First-principles data

ZnMn2Ca3P4 (#156) by r2SCAN+rVV10 → magnetization M 0.0 μ_B/atom
WCsCl4 (#63) by r2SCAN+U+rVV10 → average volume per atom 32 Å3/atom
ZrPd4Cd3 (Im-3m) by r2SCAN meta-GGA → magnetization M 0.0 μ_B/atom
AlNiO2 (#194) by r2SCAN meta-GGA → average volume per atom 10 Å3/atom
V2NiO6 (#136) by r2SCAN+U → magnetization M 0.0 μ_B/atom
HgPbTl2F6 (#146) by r2SCAN+rVV10 → magnetization M 0.0 μ_B/atom
CoFe3B8 (#6), double counting: fixed, kelvin: 600 by PBEsol+DMFT at 600 K with a fixed double counting → DMFT magnetic-ion character of the band-edge states (lesser of the two edge values, 0 if there is no gap or a broad band defines it) 0.0 %
KFe2S3 (Cmcm) by r2SCAN+rVV10 → average volume per atom 22 Å3/atom; vs experiment: volume 22.56 Å³/atom (diffraction)
NbSiO4 (#141) by r2SCAN meta-GGA → crystallographic density Dx 4.80 g/cm^3, E_hull (compound itself excluded from the hull) 101 meV per atom, atomisation energy per atom 6.55 eV per atom
SrO2 (#194) by r2SCAN meta-GGA → average volume per atom 17 Å3/atom; vs experiment: SrO2 (I4/mmm): volume 13.76 Å³/atom (diffraction)
OsRhSb5Se (P1) by r2SCAN+rVV10 → calculated band gap 0.1 eV
CuCl2 (#14) by r2SCAN meta-GGA → average volume per atom 20 Å3/atom; vs experiment: CuCl2 (C2/m): volume 21.92 Å³/atom (diffraction)
CaO (#217) by r2SCAN meta-GGA → average volume per atom 22 Å3/atom; vs experiment: CaO (Fm-3m): volume 13.92 Å³/atom (298 K, diffraction)
KVF3 (P63/mmc) by DFT (PBE) → formation energy -2.6 eV per atom
MnThLiSi2 (#131) by r2SCAN meta-GGA → magnetization M 0.7 μ_B/atom
MgB2O4 (#15) by HSE06 hybrid DFT → calculated minimum direct band gap 7.43 eV
HfNbOs2 (Fm-3m) by r2SCAN meta-GGA → average volume per atom 16 Å3/atom
MnCoO4 (#109) by r2SCAN meta-GGA → magnetization M 0.2 μ_B/atom
TcP4 (P-1) by r2SCAN meta-GGA → average volume per atom 16 Å3/atom
MgBe2H6 (P-1) by r2SCAN meta-GGA → average volume per atom 9 Å3/atom
Tl2SeO4 (#5) by r2SCAN+rVV10 → magnetization M 0.0 μ_B/atom
HfNa2O3 (#15) by r2SCAN meta-GGA → magnetization M 0.0 μ_B/atom
Li47N11Te7 (#1) by r2SCAN meta-GGA → magnetization M 0.0 μ_B/atom
Ca5B2N13 (#166) by DFT (PBE) → crystallographic density Dx 2.14 g/cm^3, E_hull (compound itself excluded from the hull) 91 meV per atom, atomisation energy per atom 5.12 eV per atom, N(EF) 0.17 per eV per atom